DFT results

At the PBE level, tetragonal Sr$_{2}$MgWO$_{6}$ (space group I4/m, #87) (-1% equibiaxial strain in (001)) shows a calculated minimum direct band gap of 3.103 eV. Measurements on unstrained Sr2MgWO6 (I4/m) find an optical gap of 3.6 eV (onset of absorption, approximate).

At the PBEsol level, cubic Na$_{3}$InF$_{6}$ (space group Fm$\bar{3}$m, #225) shows a calculated energy band gap of 4.82 eV.

According to rSCAN, rhombohedral Hf$_{2}$Ta$_{2}$NbC$_{5}$ (space group R$\bar{3}$m, #166) (remark: doubtful: it includes the strain energy of another functional's geometry) has a formation energy per atom of -0.92 eV atom⁻¹.

According to SCAN, monoclinic CuCrHfSe$_{4}$ (space group P2/m, #10) has a max. atomic spin moment m$_{s}$ of 3.044 μ_B.

According to rev-vdW-DF2, HfPtSSe3 (space group Pm) has an atomic volume of 22.2 Å³/atom.

According to LDA, cubic Ni (space group Fm$\bar{3}$m, #225) has a net magnetic moment μ of 0.57 Bohr magnetons per atom. As measured, it has a saturation moment per atom of 0.6 μB (bulk value).

At the LDA (VWN) level, WMoS4 (space group P-6m2) (-1.2% biaxial strain in the (0001) plane) shows a hole effective mass (harmonic mean over directions) of 0.726 m0.

At the GFN1-xTB (tight binding) level, Ga2AlAs3 (space group P3m1) (remark: without LO-TO splitting) shows a highest optical phonon frequency at Γ of 329 cm^-1.

At the MACE-MPA-0 (machine-learned potential) level, orthorhombic Zr$_{2}$TiSiO$_{8}$ (space group Cmm2, #35) (remark: without LO-TO splitting) shows a highest optical phonon frequency at Γ of 787 cm^-1.

At the PBE level, rhombohedral ordered CdS$_{0.8}$Se$_{0.2}$ (space group R3m, #160) shows a formation energy per atom of -0.63 eV atom⁻¹.

According to EAM (force field), NiCuAl2 (space group R3m) (remark: doubtful: it relaxed to a cell whose proportions differ from the given one's by over 8%) has a bulk modulus B of 81 GPa.

At the SCAN level, theta-TaN shows a density of states within about 0.2 eV of the Fermi energy of 0.029 states/eV per atom.

At the LDA level, trigonal Sn$_{2}$SiGe$_{3}$ (space group P3m1, #156) shows an atomic volume of 24.9 Å³/atom.

At the PBE+D3(BJ) level, monoclinic Mo$_{2}$V$_{2}$S$_{7}$Se (space group Pm, #6) (-2% axial strain in the [001] direction) shows a density of states within about 0.4 eV of the Fermi energy of 0.315 states/eV per atom, a degree of spin polarisation around E$_{F}$ of -22.20 %, a max. atomic spin moment m$_{s}$ of 0.657 μ_B, an energy relative to the unstrained structure of 1.748 meV atom⁻¹ and an axial stress under uniaxial loading (tensile positive) of -1.423 GPa.

At the LDA level, Zr4Co7Ge6 (space group Im-3m) (-0.5% uniaxial strain along [001]) shows a density of states within about 0.4 eV of the Fermi energy of 0.554 states/eV per atom.

According to CHGNet 0.3.0 (machine-learned potential), Cs2Cu2TiSe4 (space group P42/mcm) (at 1 GPa) has an atomic volume of 27.1 Å³/atom. When Cs2Cu2TiSe4 (P42/mcm) at ambient pressure is measured, the volume is 27.08 Å³/atom (153 K, diffraction).

At the HSE06 level, hexagonal ordered Ge$_{1.5}$Si$_{1.5}$N$_{4}$ (space group P$\bar{6}$, #174) shows a calculated energy band gap of 4.86 eV.

At the PBEsol+SOC level, a two-dimensional crystal of WSSe (biaxial in-plane strain ε = +1.6%) (remark: doubtful) shows a conduction band minimum below the vacuum level of 3.61 eV.

At the rSCAN level, cubic Ni$_{3}$ZnSi (space group Pm$\bar{3}$m, #221) shows a density of states within about 0.2 eV of the Fermi energy of 0.572 states/eV per atom.

According to MACE-MPA-0 (machine-learned potential), rhombohedral ordered Si$_{0.5}$Ge$_{0.5}$ (space group R3m, #160) has a softest optical mode frequency at q = 0 (negative if unstable) of 61.13 cm^-1.

According to PBEsol, a two-dimensional crystal of TaWS$_{3}$Se (uniaxial strain ε$_{yy}$ = -1%, y in-plane and ⊥ shortest lattice vector) has an in-plane strain perpendicular to the loading direction of 0.259 %.

At the CHGNet 0.3.0 (machine-learned potential) level, hexagonal LuCo$_{3}$B$_{2}$ (space group P6/mmm, #191) shows an atomic volume of 10.7 Å³/atom. In experiments on it, the volume is 10.77 Å³/atom (diffraction).

At the HSE06@PBE level, a two-dimensional crystal of ordered Sn$_{0.5}$Ge$_{0.5}$Se shows a conduction band minimum below the vacuum level of 3.76 eV.

According to PBE+D3(BJ), trigonal HfSSe (space group P3m1, #156) (remark: doubtful) has an atomic volume of 22.9 Å³/atom.

At the PET-OMat-S (machine-learned potential) level, monoclinic Rb$_{2}$GeSe$_{3}$ (space group C2/m, #12) (+3% equibiaxial strain in (001)) shows an atomic volume of 38.3 Å³/atom. As measured, unstrained Rb2GeSe3 (C2/m) has a volume of 33.99 Å³/atom (diffraction).

At the PBEsol level, hexagonal PdSb (space group P6$_{3}$/mmc, #194) (wurtzite starting geometry) shows a density of states within about 0.2 eV of the Fermi energy of 0.651 states/eV per atom and a ΔE relative to P63/mmc of 320.4 meV atom⁻¹.

According to GFN1-xTB (tight binding), zinc-blende Sn$_{0.5}$Si$_{0.5}$ ((111) biaxial strain, ε$_{∥}$ = -4.5%, ε$_{⊥}$ = 0) has a softest optical mode frequency at q = 0 (negative if unstable) of 409.3 cm^-1.

At the PBE level, MgGeO$_{3}$ ilmenite (remark: doubtful: it includes the strain energy of another functional's geometry) shows a ΔE relative to C2/c of -27.65 meV atom⁻¹.

According to PBEsol, PtCoNi2Ge2Si2 (space group Pm) has an a-axis length of 5.286 Å, a b-axis lattice constant of 3.416 Å, a lattice parameter c of 5.824 Å, a ρ$_{calc}$ of 9.045 g/cc, an average nearest-neighbour interatomic distance of 2.312 Å and a β (conventional cell) of 90.60 degrees.

At the r2SCAN+SOC level, tetragonal ordered Zr$_{0.75}$Hf$_{0.25}$O$_{2}$ (space group P4/mmm, #123) shows an electron band mass of 0.91 m0.

At the WC level, orthorhombic Cs$_{2}$TaNbO$_{6}$ (space group Pmm2, #25) (-1.2% equibiaxial strain in (001)) shows an atomic volume of 17.5 Å³/atom.

According to r2SCAN+D3(BJ), orthorhombic HgMg$_{3}$S$_{2}$Se$_{2}$ (space group Pmm2, #25) (remark: doubtful: it includes the strain energy of another functional's geometry) has a formation energy per atom of -1.23 eV atom⁻¹.